{"compound": "LiVTe2", "space_group": "P6_3/mmc, #194", "method": "SCAN0", "calculated lowest direct bandgap [eV]": 1.505}
{"compound": "Zn3Se2Te", "space_group": "Imm2, #44", "method": "WC", "ΔEf [eV per atom]": -0.48}
{"compound": "Cd4SSeTe2", "space_group": "R3m, #160", "method": "PET-MAD-S 1.6 (machine-learned potential)", "bulk elastic modulus [GPa]": 44}
{"compound": "Hg6S2Te3Se", "space_group": "P1, #1", "method": "PBEsol", "VRH shear modulus G [GPa]": 14.27, "polycrystalline Young's modulus (Hill) [GPa]": 38.96, "highest zone-center phonon frequency of the computed cell [cm-1]": 248.6, "ΔE_mix vs. Cc Hg3SSe2 and Cc Hg3STe2 [meV per atom]": 2.895, "ν (Hill average)": 0.365, "polycrystalline longitudinal sound velocity [km/s]": 2.916}
{"compound": "LaYLuF3Br6", "space_group": "Cm, #8", "method": "rev-vdW-DF2", "ΔEf [eV per atom]": -2.84}
{"compound": "Zr3IrGa5", "space_group": "P-62m, #189", "method": "PET-OMat-S (machine-learned potential)", "bulk elastic modulus [GPa]": 118}
{"compound": "Ga5P2As3", "space_group": "I-4m2, #119", "method": "PBEsol", "ΔEf [eV per atom]": -0.34}
{"compound": "Bi3SbSe2Te4", "space_group": "R3m, #160", "method": "HSE06+D3(BJ)", "calculated lowest direct bandgap [eV]": 0.645}
{"compound": "Co5SbTe2", "space_group": "I4/mmm, #139", "method": "HSE06", "density of states within about 0.2 eV of the Fermi energy [states/eV per atom]": 0.160}
{"compound": "K4AuCl3", "space_group": "Pm-3m, #221", "method": "LDA", "ν (Hill average)": 0.298, "polycrystalline longitudinal sound velocity [km/s]": 3.298, "transverse sound velocity vt of the polycrystalline aggregate [km/s]": 1.768, "Debye temperature derived from elastic moduli [K]": 190.8}
{"compound": "In5P3As2", "space_group": "C2", "method": "PBEsol", "VRH shear modulus G [GPa]": 29.93, "polycrystalline Young's modulus (Hill) [GPa]": 77.39, "ν (Hill average)": 0.293, "Vickers hardness (empirical model) [GPa]": 4.520, "polycrystalline longitudinal sound velocity [km/s]": 4.463}
{"compound": "Li2GaAlO4", "space_group": "I-4, #82", "method": "r2SCAN", "calculated energy gap [eV]": 4.90}
{"compound": "Ca4Po3Te", "space_group": "Pm-3m, #221", "system": "+3.6% biaxial strain in the (001) plane, other dimensions held", "method": "PET-MAD-S 1.6 (machine-learned potential)", "total energy per atom referenced to zero strain [meV per atom]": 24.20, "avg. in-plane stress (+ = tension) [GPa]": 2.855}
{"compound": "CoIr3Sb4Te4", "space_group": "R3, #146", "system": "-2.4% biaxial strain in the (0001) plane", "method": "r2SCAN", "calculated energy gap [eV]": 0.62}
{"compound": "ZrAgGa2", "space_group": "P4/mmm", "system": "at 6 GPa", "method": "PET-OMAD-S (machine-learned potential)", "atomic volume [Å3/atom]": 16.2}
{"compound": "MgZnHg2S4", "space_group": "I-42m, #121", "method": "HSE06", "calculated lowest direct bandgap [eV]": 1.827}
{"compound": "NiV2O6", "space_group": "C2/m", "method": "PBEsol+U+SOC", "magnetization M [μB/atom]": 0.22}
{"compound": "tin dioxide", "space_group": "P2_1/c, #14", "method": "r2SCAN", "atomic volume [Å3/atom]": 11.9, "measured": "SnO2 (P42/mnm): volume 11.92 Å³/atom (diffraction)"}
{"compound": "LaRhGe", "space_group": "I4_1md, #109", "method": "PET-OMat-S (machine-learned potential)", "bulk elastic modulus [GPa]": 91}
{"compound": "Al7P6As", "space_group": "R3m", "method": "PBEsol", "electron band mass [mₑ]": 0.32}
{"compound": "monoclinic Ba2BiSbO6", "method": "LDA", "remark": "doubtful: it includes the strain energy of another functional's geometry", "ΔE_mix vs. P-1 BaBiO3 and P-1 BaSbO3 [meV per atom]": -123.6}
{"compound": "La3Mg2Ga", "space_group": "P-3m1, #164", "method": "PET-MAD-S 1.6 (machine-learned potential)", "atomic volume [Å3/atom]": 29.6}
{"compound": "AgSeO3", "space_group": "P2_1/m, #11", "system": "+4.5% biaxial strain in the (001) plane", "method": "HISS", "remark": "without LO-TO splitting", "highest optical phonon frequency at Γ [cm-1]": 939}
{"compound": "PbGe8C", "space_group": "R3m, #160", "method": "PET-OMAD-S (machine-learned potential)", "atomic volume [Å3/atom]": 22.0}
{"compound": "NbMoSi", "space_group": "Fmmm, #69", "method": "PBEsol", "atomic volume [Å3/atom]": 15.1}
{"compound": "LiScIrP", "space_group": "F-43m", "method": "MACE-MPA-0 (machine-learned potential)", "polycrystalline longitudinal sound velocity [km/s]": 4.756, "transverse sound velocity vt of the polycrystalline aggregate [km/s]": 1.645, "Debye temperature derived from elastic moduli [K]": 229.3}
{"compound": "NaMgAu2In2", "space_group": "P-3m1, #164", "method": "HSE06", "calculated energy gap [eV]": 0.00}
{"compound": "Cu2Ga2S3Se", "space_group": "Cm, #8", "method": "vdW-DF-C09", "remark": "doubtful: the gap is so narrow that the bands may be inverted", "electron band mass [mₑ]": 0.06}
{"compound": "Cs4Au2SbP", "space_group": "Amm2, #38", "method": "PET-OMat-S (machine-learned potential)", "bulk elastic modulus [GPa]": 13}
{"compound": "Cd3Mg3S5Te", "space_group": "P3m1, #156", "method": "MACE-MPA-0 (machine-learned potential)", "ΔEf [eV per atom]": -0.97}
{"compound": "Cs2BaCl2Br2", "space_group": "I4/mmm, #139", "method": "PBEsol", "atomic volume [Å3/atom]": 44.6}
{"compound": "Cs6B2S5O", "space_group": "Pm", "method": "PBEsol", "atomic volume [Å3/atom]": 46.3}